{"compound": "pyrite-type cobalt diselenide", "method": "PBE", "mean atomic volume [Å³/atom]": 16.8, "measured": "volume = 16.76 Å³/atom (diffraction)"}
{"compound": "monoclinic CdHg2Te3", "space_group": "Cm, monoclinic", "method": "PBEsol+D3", "E_form [eV atom⁻¹]": -0.14}
{"compound": "cubic LiCuS", "space_group": "F-43m, cubic", "method": "PBEsol", "mean atomic volume [Å³/atom]": 13.7}
{"compound": "monoclinic Hf3ZrN4", "space_group": "C2/m, monoclinic", "method": "PET-OMat-S (machine-learned potential)", "E_form [eV atom⁻¹]": -1.82}
{"compound": "tetragonal Sn5S2Te3", "space_group": "I4/mmm, tetragonal", "method": "PET-MAD-S 1.6 (machine-learned potential)", "remark": "without LO-TO splitting", "maximum zone-center phonon frequency (no LO-TO splitting) [1/cm]": 173}
{"compound": "monoclinic PdNi3Ge2Si2", "space_group": "Pm, monoclinic", "system": "at p = 5 GPa", "method": "CHGNet 0.3.0 (machine-learned potential)", "mean atomic volume [Å³/atom]": 13.2}
{"compound": "Sb2SeTe2", "system": "ultrathin sheet, biaxial in-plane strain ε = +0.5%", "method": "HSE06@PBE", "remark": "doubtful: the step to a band edge, which was taken from another method's bands, may not hold here", "VBM depth below vacuum [eV]": 5.80}
{"compound": "orthorhombic K2PdO2", "space_group": "Immm, orthorhombic", "method": "PBEsol", "Hill-averaged shear modulus G_H [GPa]": 14.98, "Young's modulus (Voigt–Reuss–Hill average) [GPa]": 41.32, "ν (Hill average)": 0.379, "longitudinal acoustic velocity (polycrystalline average) [km s⁻¹]": 4.246, "polycrystalline transverse sound velocity [km s⁻¹]": 1.875}
{"compound": "trigonal Ga2AlN3", "space_group": "P3m1, trigonal", "system": "-3% strain along the [11-20] axis, no transverse cell relaxation", "method": "HSE06@PBE", "computed electronic band gap [eV]": 3.74, "measured": "Ga2AlN3 (alloy, P63mc): band gap = 4.09 eV (film, photoluminescence peak)"}
{"compound": "EuO", "space_group": "Fm-3m", "method": "LDA", "remark": "doubtful", "N(E) within ~0.2 eV of E_F [states/eV per atom]": 0.756, "spin polarization P close to the Fermi level [%]": 82.18}
{"compound": "trigonal carborundum (SiC)", "space_group": "P3m1, trigonal", "method": "PET-OMat-S (machine-learned potential)", "remark": "doubtful: it includes the strain energy of another functional's geometry", "E_form [eV atom⁻¹]": 0.52, "measured": "SiC (cubic, F-43m): formation enthalpy = -66.9 kJ/mol, or -0.347 eV/atom (298 K)"}
{"compound": "triclinic CsMn2P6O18", "space_group": "P-1, triclinic", "method": "r2SCAN", "maximum spin magnetic moment on a single atom [Bohr magnetons]": 4.540}
{"compound": "RuOCl2", "system": "ultrathin sheet, biaxial in-plane strain ε = +1%", "method": "PBE", "WF [eV]": 5.77}
{"compound": "trigonal MgZn5Se3Te3", "space_group": "P3m1, trigonal", "method": "PBEsol", "bulk modulus K [GPa]": 52}
{"compound": "CaPbHfTiO6", "space_group": "Pm", "system": "at 6 GPa", "method": "PBEsol", "remark": "doubtful", "conduction-band effective mass [mₑ]": 0.81}
{"compound": "trigonal Cd3SSeTe", "space_group": "P3m1, trigonal", "method": "PBE", "E_form [eV atom⁻¹]": -0.55}
{"compound": "Al3P2As", "space_group": "Imm2", "system": "on the lattice of Ga3P2As", "method": "PBEsol", "remark": "without LO-TO splitting", "maximum zone-center phonon frequency (no LO-TO splitting) [1/cm]": 440}
{"compound": "monoclinic HfSi5C6", "space_group": "Pm, monoclinic", "method": "PBE", "theoretical density [g/cm^3]": 4.753, "avg. NN distance r_NN [Å]": 1.913, "lattice constant a [Å]": 5.493, "b [Å]": 3.166, "length of lattice vector c [Å]": 7.856, "angle between the a and c axes of the conventional cell [°]": 90.33}
{"compound": "GeSSe", "system": "ultrathin sheet, biaxial in-plane strain ε = +2%", "method": "PBE+D3(BJ)", "remark": "without LO-TO splitting", "maximum zone-center phonon frequency (no LO-TO splitting) [1/cm]": 356}
{"compound": "simple cubic elemental silicon", "system": "-2% (111) biaxial strain", "method": "PBEsol", "mean atomic volume [Å³/atom]": 15.9, "measured": "unstrained Si (Fd-3m): volume = 20.02 Å³/atom (diffraction)"}
{"compound": "trigonal Cu2AlGaO4", "space_group": "P-3m1, trigonal", "method": "PBE", "bulk modulus K [GPa]": 159}
{"compound": "orthorhombic zinc gallium telluride (ZnGa2Te4)", "space_group": "Ama2, orthorhombic", "method": "PBEsol", "computed electronic band gap [eV]": 0.22, "measured": "ZnGa2Te4 (defect chalcopyrite, I-4): band gap = 1.35 eV (298 K, structure assignment uncertain)"}
{"compound": "trigonal PbSiN2", "space_group": "P3m1, trigonal", "system": "ε_biax = +1% in the (0001) plane, all other strains zero", "method": "LDA", "remark": "doubtful", "conduction-band effective mass [mₑ]": 0.60}
{"compound": "Au2VO3", "space_group": "C2/c", "method": "r2SCAN", "computed E_g sampled on the k-grid (possibly larger than the full-zone gap, set to 0 when less than 0.1 eV) [eV]": 0.00}